Simulation summary

With EAM (force field), we obtain for MoSi2-type TaNi<sub>2</sub> (remark: doubtful: it relaxed to a cell whose proportions differ from the given one's by over 8%) a mean atomic volume of 13 A^3/atom. As measured, it has a volume of 13.23 Å³/atom (diffraction).
Calculations on Au incorporated on the Ag sublattice in NaCl-type silver(I) chloride (site fraction 1/16) with PBEsol yield a unit-cell parameter a of 5.466 Å, a ⟨d⟩ from the doped site to its 6 NNs of 2.775 Å and a volumetric strain based on volume per atom of 1.207 %.
With PBE, we obtain for titanium(IV) telluride(001) (Fd-3m, #227) (film thickness 5.4 Å) (remark: doubtful) a DOS within ~0.2 eV of E<sub>F</sub> of 0.162 states/eV per atom.
With PBEsol, we obtain for Ge1 O6 Si2 (C222, #21) a mean separation ⟨d⟩ between germanium and its 4 closest neighbors of 1.731 Å.
With LDA, we obtain for a (0001) film of Ni (about 12 Å thick, with Co for the outermost Ni) a calculated band-gap energy of 0.0 eV.
Calculations on Zn incorporated on the Al sublattice (site 1 of 2) in Al1 Ga1 In1 P3 (P3m1, #156) (site fraction 1/6) with PBEsol yield a ΔE<sub>sub</sub> of 1.2 eV.
With r2SCAN, we obtain for Ag1 Co1(10-10) (R-3m, #166) (film thickness 5.5 Å) a DOS within ~0.2 eV of E<sub>F</sub> of 0.722 states/eV per atom, a spin polarization around the Fermi energy of -49.92 % and a maximum site-projected spin moment of 2.045 μ_B.
Calculations on Si incorporated on the Al sublattice (5-fold site) in aluminium oxide (R3m, #160) (site fraction 1/14) with r2SCAN yield a unit-cell parameter a of 3.019 Å, a c lattice constant of 17.24 Å, a ⟨d⟩ from the doped site to its 5 NNs of 1.740 Å and a volumetric strain based on volume per atom of 0.645 %.
With PBEsol, we obtain for Cd2 S3 Se1 Zn2 (Fmm2, #42) (remark: doubtful: it includes the strain energy of another functional's geometry) an energy relative to the composition-weighted average of CdZnS<sub>2</sub> and CdZnSe<sub>2</sub> in their P-4m2 forms of 3.881 meV atom⁻¹.
With MACE-MPA-0 (machine-learned potential), we obtain for SnWO5 (Pmc21) (remark: doubtful) a Hill shear modulus of 70.76 GPa, a Young's modulus (Voigt–Reuss–Hill average) of 183.4 GPa, a highest zone-center phonon frequency of the computed cell of 874.7 cm^-1, a Poisson's ratio (Hill) of 0.296, an aggregate compressional wave velocity V<sub>P</sub> of 6.124 km/s and a polycrystalline shear wave velocity of 3.296 km/s.
Calculations on La incorporated on the Ba sublattice in Ba1 Ni1 O6 Sr1 W1 (F-43m, #216) (site fraction 1/4) with PBEsol yield a unit-cell parameter a of 7.926 Å, a ⟨d⟩ from the doped site to its 12 NNs of 2.731 Å and a volumetric strain based on volume per atom of -0.174 %.
Calculations on a neutral Mg-site vacancy in Li2 Mg1 Pb1 (Fm-3m, #225) (32-atom cell, μ<sub>i</sub> = μ<sub>i</sub>(pure element)) with PBEsol (remark: doubtful) yield a ΔE<sub>f</sub> of 0.2 eV.
With SevenNet-l3i5 (machine-learned potential), we obtain for TaNbO5 (Amm2) an enthalpy of formation of -2.7 eV/atom.
Calculations on Mg1 Pb1 S1 Se1 (R3m, #160) with GLLB-SC yield a calculated min. direct gap of 2.166 eV.
Calculations on the (101) surface of YTi2Ga4 (I4/mmm) (4.2 Å film) with optB88-vdW yield a work function of 4.3 eV.
Calculations on Sb incorporated on the Ge sublattice (site 2 of 2) in Ge2 Hf1 O8 Zr1 (C2, #5) (site fraction 1/4) with PET-OMat-S+D3(BJ) (machine-learned potential) yield a ΔE<sub>sub</sub> of 2.4 eV.